{"formula": "MgZnO2", "sg": "Pmc21, #26", "xc": "PBE", "cell volume per atom [Å3/atom]": 12.3}
{"formula": "Ti2Ni2AlSb", "sg": "R3m, #160", "case": "+1.6% biaxial strain in the (0001) plane", "xc": "PBEsol", "lattice parameter along the a axis [Å]": 4.131, "c-axis lattice parameter [Å]": 19.84, "crystal density [g cm⁻³]": 6.148, "average nearest-neighbour interatomic distance [Å]": 2.438, "d_min(Ti–first shell) [Å]": 2.343, "longest Ti bond length in the first coordination shell [Å]": 2.965}
{"formula": "NbP", "sg": "I41md", "case": "-1% biaxial strain in the (001) plane", "xc": "PET-MAD-S 1.6 (machine-learned potential)", "E(ε) − E(0) [meV per atom]": 3.158, "average in-plane stress (tensile positive) [GPa]": -3.199}
{"formula": "Na2PbO2", "sg": "C2/c, #15", "xc": "HSE06@PBE", "computed bandgap energy [eV]": 2.76}
{"formula": "Ag3Cu3Sn2", "sg": "Pmm2, #25", "case": "-1.5% biaxial strain in the (001) plane", "xc": "LDA", "density of electronic states g(E) within roughly 0.2 eV on either side of the Fermi level [states/eV per atom]": 0.278, "E(ε) − E(0) [meV per atom]": 1.755, "average in-plane stress (tensile positive) [GPa]": -1.121}
{"formula": "HfSSe", "case": "2D form", "xc": "HSE06", "computed minimum direct band gap [eV]": 1.515}
{"formula": "ScGaN2", "sg": "P3m1, #156", "case": "on the lattice of ScAlN2", "xc": "PBEsol", "computed bandgap energy [eV]": 2.30}
{"formula": "In4Al2B2Sb3As5", "sg": "Pm, #6", "xc": "r2SCAN", "energy per atom referenced to the Amm2 atomic arrangement [meV per atom]": 10.01}
{"formula": "wurtzite SiGe", "sg": "P63mc", "xc": "revPBE", "computed minimum direct band gap [eV]": 0.506}
{"formula": "ZrNbC2", "sg": "Pmmn", "xc": "MACE-MPA-0 (machine-learned potential)", "cell volume per atom [Å3/atom]": 12.2}
{"formula": "Ge2STe", "sg": "Cm", "case": "-2.25% biaxial strain in the (100) plane", "xc": "GW (G0W0@PBE)", "computed bandgap energy [eV]": 0.18}
{"formula": "Fe2Ni", "sg": "I4/mmm, #139", "xc": "PBE", "net magnetization [μ_B/atom]": 1.90}
{"formula": "Rb2LiInCl6", "sg": "P4/mmm, #123", "xc": "PBEsol", "computed minimum direct band gap [eV]": 1.423}
{"formula": "NbWO4", "sg": "Cmmm, #65", "case": "-1.2% biaxial strain in the (001) plane", "xc": "LDA", "density of electronic states g(E) within roughly 0.2 eV on either side of the Fermi level [states/eV per atom]": 0.491}
{"formula": "InGaNSb", "sg": "Pmm2, #25", "xc": "PET-OMat-S (machine-learned potential)", "cell volume per atom [Å3/atom]": 22.1}
{"formula": "Zr3NbC4", "sg": "Pm-3m", "xc": "PBEsol", "Poisson's ratio νH in the Hill approximation": 0.208, "longitudinal wave speed cL in a polycrystal [km s⁻¹]": 8.471, "polycrystalline transverse sound velocity [km s⁻¹]": 5.144, "elastic Debye temperature θD [K]": 733.9}
{"formula": "BaS", "sg": "P63/mmc", "case": "started as wurtzite", "xc": "r2SCAN", "cell volume per atom [Å3/atom]": 40.0, "experiment": "BaS (Fm-3m): volume 32.58 Å³/atom (diffraction)"}
{"formula": "RuPtCu2Al8", "sg": "C222, #21", "xc": "MACE-MPA-0 (machine-learned potential)", "ΔHf [eV atom⁻¹]": -0.43}
{"formula": "LaLuO3", "sg": "P3m1, #156", "xc": "HSE06@PBE", "computed bandgap energy [eV]": 6.03, "experiment": "LaLuO3 (perovskite, Pnma): optical gap 5.6 eV"}
{"formula": "InGaP2", "sg": "P3m1, #156", "case": "+1.6% biaxial strain in the (0001) plane, other dimensions held", "xc": "MACE-MPA-0 (machine-learned potential)", "lowest ω_opt(Γ) (< 0 if imaginary) [cm^-1]": 69.24}
{"formula": "La2Zr2O7 pyrochlore", "case": "-0.8% uniaxial strain along [001]", "xc": "PBEsol", "effective mass of electrons [m_0]": 0.97}
{"formula": "brucite-type H2MnO2", "xc": "HSE06", "remark": "not the ground state", "maximum local spin moment [Bohr magnetons]": 4.598, "experiment": "ordered moment 4.95 μB (powder, for Mn, low-temperature magnetic structure determination)"}
{"formula": "L12 Ni3Si", "case": "+2% biaxial strain in the (001) plane, other dimensions held", "xc": "WC", "⟨vF⟩ [10⁵ m/s]": 1.645}
{"formula": "Li12Au4SO11", "sg": "Amm2", "case": "+0.75% uniaxial strain along [010]", "xc": "PBE0@PBE", "computed minimum direct band gap [eV]": 3.695}
{"formula": "In2Ga2PAs3", "sg": "Pm", "xc": "PBEsol", "remark": "without LO-TO splitting", "highest phonon wavenumber at q = 0 (without LO–TO splitting) [cm^-1]": 317}
{"formula": "CaZrAsBr", "sg": "Pmmm, #47", "xc": "PBEsol", "ΔHf [eV atom⁻¹]": -0.96}
{"formula": "Y2ScAlO6", "sg": "P-6m2, #187", "xc": "PBEsol0", "computed bandgap energy [eV]": 5.56}
{"formula": "Mg2PtCd", "sg": "P63/mmc", "xc": "PET-OMAD-S (machine-learned potential)", "bulk modulus [GPa]": 80}
{"formula": "Hf2Li", "sg": "I4/mmm, #139", "xc": "MACE-MPA-0 (machine-learned potential)", "remark": "doubtful: it relaxed to a cell whose proportions differ from the given one's by over 8%", "ΔHf [eV atom⁻¹]": 0.14}
{"formula": "Ba2HgCoO4", "sg": "P4/mmm, #123", "xc": "PBEsol", "density of electronic states g(E) within roughly 0.2 eV on either side of the Fermi level [states/eV per atom]": 0.358, "spin polarization near the Fermi level [%]": -49.91, "maximum local spin moment [Bohr magnetons]": 1.627}
{"formula": "InAl2GaAs3Sb", "sg": "P1, #1", "case": "P1 order with 54% unlike pairs", "xc": "HSE06", "computed bandgap energy [eV]": 1.34}
{"formula": "Ba2ZrSnO6", "sg": "P4/mmm, #123", "xc": "PBEsol", "remark": "without LO-TO splitting", "highest phonon wavenumber at q = 0 (without LO–TO splitting) [cm^-1]": 714}